First-principles data

crystal	symmetry	system	method	remark	result	experimental value
α-LaC2	-	at 8 gigapascals	SevenNet-0 (machine-learned potential)	-	V/N 15.9 A^3/atom	LaC2 (I4/mmm) at ambient pressure: volume 16.95 Å³/atom (diffraction)
RuNiSi2	P2_1, monoclinic	-1% uniaxial deformation along [010]	MACE-MPA-0 (machine-learned potential)	-	V/N 12.1 A^3/atom	-
NbSn2	Fddd	-1.2% uniaxial strain along [001]	r²SCAN	-	calculated band gap 0.00 eV	unstrained NbSn2 (Fddd): band gap 0 eV (a metal, no gap)
CuCo2Ni	Pmm2, orthorhombic	-	PBE	-	V/N 11.2 A^3/atom	-
Cs2SiP2	Ibam	-1% uniaxial strain along [010]	HSE06@PBE	-	calculated band gap 2.08 eV	-
C15 SrIr2	-	-	PBE	-	V/N 19.4 A^3/atom	-
Hf3TiO8	Immm	-3% uniaxial strain along [100]	PBEsol	-	calculated band gap 2.65 eV	-
Ge5SiN8	I-4, tetragonal	ε_biax = +2% in the (001) plane, all other strains zero	PBEsol	doubtful	hole effective mass (harmonic mean over directions) 1.487 m0	-
HfZr2TiO8	Amm2, orthorhombic	at 8 gigapascals	PBE	-	cell length a 3.528 Å; unit-cell parameter b 7.043 Å; cell parameter along the c axis 10.30 Å; calculated density 6.967 g/cm³; mean NN distance 2.008 Å; shortest Zr–neighbor distance in the first coordination shell 2.018 Å	-
In4Ga2P3As3	Cm	-	PET-OMat-S (machine-learned potential)	without LO-TO splitting	highest-frequency Γ mode without LO–TO splitting 325 1/cm	-
YGaN2	Cm, monoclinic	-	HSE06@PBE	-	calculated minimum direct band gap 2.470 eV	-
Nb3CN2	P-3m1, trigonal	-	r²SCAN	-	average DOS within approximately ±0.2 eV of the Fermi level 0.424 states/eV per atom	-